Compound; Symmetry; Case; Functional; Remark; Result; measured
cesium potassium fluoride CsKF2; P4/mmm; -; PBEsol; without LO-TO splitting; highest phonon wavenumber at q = 0 (without LO–TO splitting) 206 cm-1; -
Sn3Ge3N8; Pm; +2.25% (001) biaxial strain; LDA; doubtful; directionally averaged hole effective mass (harmonic mean) 5.441 m₀; -
RuCoSi4; P4/mmm; at 16 GPa; LDA; -; atomic volume 13 A^3/atom; -
manganese nickel silicide Mn3Ni2Si; Fd-3m; -; PBE; -; max. atomic spin moment ms 3.440 Bohr magnetons; -
wurtzite magnesium telluride; -; -3.6% (0001) biaxial strain; PBEsol; -; "energy relative to the unstrained structure 16.70 meV per atom; avg. in-plane stress (+ = tension) -2.276 GPa"; -
BaLi4La; F-43m; -; PET-MAD-S 1.6 (machine-learned potential); -; bulk modulus 14 GPa; -
GeSi2N4; I-42d; -; SevenNet-0 (machine-learned potential); -; atomic volume 10 A^3/atom; -
stishovite (SiO2); P42/mnm; +3% uniaxial strain along [100]; PBEsol; -; "cell parameter along the c axis 2.670 Å; ρ 4.171 g/cm3; ⟨dNN⟩ 1.766 Å; d_min(O–first shell) 1.766 Å; longest O–X distance (X = first-shell neighbor) 1.839 Å; mean lateral strain ε_lat -0.808 %"; unstrained SiO2 (stishovite, P42/mnm): a = 4.181, c = 2.666 Å, density = 4.28 g/cm³ (calculated from X-ray cell)
lead monoselenide (PbSe); Cmcm; -; rev-vdW-DF2; -; "lattice constant a 4.280 Å; cell length b 11.99 Å; cell parameter along the c axis 4.474 Å; ρ 8.278 g/cm3; ⟨dNN⟩ 2.847 Å; smallest separation between any lead atom and another atom 2.847 Å"; PbSe (cubic, Fm-3m): density = 8.15 g/cm³
ReSnS2Se2; P3m1; 1.5 GPa; LDA; -; calculated energy band gap 0.0 eV; -
Ga2AsSb; R3m; at the lattice parameters of In2AsSb; optB88-vdW; doubtful; density of states within about 0.2 eV of the Fermi energy 0.113 states/eV per atom; -
nickel gallium arsenide Ni2GaAs; Pmc21; -; RPBE; -; density of states within about 0.2 eV of the Fermi energy 0.347 states/eV per atom; -
SnGeSi2O8; Cmm2; -; SevenNet-0+D3(BJ) (machine-learned potential); -; lowest optical phonon frequency at Γ (imaginary shown as negative) 156.7 cm-1; -
h-scandium(III) nitride; P63/mmc; -; PET-OMAD-S+D3(BJ) (machine-learned potential); without LO-TO splitting; highest phonon wavenumber at q = 0 (without LO–TO splitting) 527 cm-1; ScN (Fm-3m): highest zone-centre phonon = 340.7 cm⁻¹ (film, spectroscopic ellipsometry)
InP; R-3m; -; r2SCAN; -; "ρ 4.666 g/cm3; ⟨dNN⟩ 2.394 Å; lattice constant a 4.156 Å; cell parameter along the c axis 20.81 Å; smallest separation between any indium atom and another atom 2.586 Å"; InP (cubic -43m, F-43m): density = 4787 kg/m³
spinel cobalt rhodium oxide; -; 2 GPa; PBE; -; magnetization M 0.4 μB/atom; -
Al3N2P; Imm2; -; PET-OMat-S (machine-learned potential); -; bulk modulus 137 GPa; -
Hf2Ta5N7; C2/m; -; PBE; -; density of states within about 0.4 eV of the Fermi energy 0.364 states/eV per atom; -
potassium tungsten oxide KW3O9; P6mm; -; PET-OMat-S (machine-learned potential); -; atomic volume 15 A^3/atom; -
lead sulphide (PbS); Fm-3m; at the lattice parameters of PbSe; PBEsol; -; bulk modulus 38 GPa; unstrained PbS (cubic, Fm-3m): bulk modulus = 62 GPa (293 K, polycrystal average from single-crystal data)
iron thallium telluride Fe3TlTe3; P63/m; uniaxially strained by +0.8% along [0001]; PBE; -; atomic volume 24 A^3/atom; unstrained Fe3TlTe3 (P63/m): volume = 22.84 Å³/atom (diffraction)
tantalum niobium oxide TaNbO5; Pm; -; LDA; -; "lattice constant a 3.817 Å; cell parameter along the c axis 6.745 Å; ρ 6.200 g/cm3; conventional unit cell angle β 106.3 deg"; -
Ge3Si5; Cm; -1.5% uniaxial strain along [100]; PET-OMat-S (machine-learned potential); -; "energy relative to the unstrained structure 2.238 meV per atom; longitudinal stress in uniaxial tension (+) or compression (−) -2.265 GPa"; -
lead titanium oxide (PbTiO3); R3m; -; GW (G₀W₀@PBE); -; calculated energy band gap 3.6 eV; -
KInPI; R3m; -; PBEsol; -; "ρ 4.308 g/cm3; ⟨dNN⟩ 2.965 Å; lattice constant a 4.168 Å; cell parameter along the c axis 23.97 Å; average distance from the K site to its 6 nearest neighbors 3.364 Å"; -
α-GeTe; R3m; -2% biaxial strain in the (0001) plane; HSE03; -; calculated energy band gap 0.2 eV; unstrained GeTe (R3m): optical gap = 0.8 eV (crystalline, approximate absorption edge, probably Burstein-shifted above the true gap)
Fe-Co-Mn compound Fe3CoMn3; Cm; -0.5% (100) biaxial strain; PBEsol; doubtful; atomic volume 10 A^3/atom; -
CuAuBrI; Pmm2; -; PBEsol; -; formation energy from the elements -0.1 eV/atom; -
lead metastannate (PbSnO3); R32; -; MACE-MPA-0 (machine-learned potential); -; atomic volume 15 A^3/atom; PbSnO3 (Fd-3m): volume = 15.39 Å³/atom (diffraction)
lanthanum titanium yttrium oxide LaTiY2O6; P3m1; -; WC; -; "DOS at the Fermi level 0.248 states/eV per atom; spin polarisation in the vicinity of the Fermi level 100 %; max. atomic spin moment ms 0.681 Bohr magnetons"; -
AlB2-type titanium diboride; P6/mmm; -; PBEsol; -; lowest optical phonon frequency at Γ (imaginary shown as negative) 525.7 cm-1; -
Hf2N; P42/mnm; -; PBEsol; -; "ρ 13.55 g/cm3; ⟨dNN⟩ 2.216 Å; lattice constant a 5.304 Å; cell parameter along the c axis 3.232 Å; average distance from the Hf site to its 3 nearest neighbors 2.224 Å"; -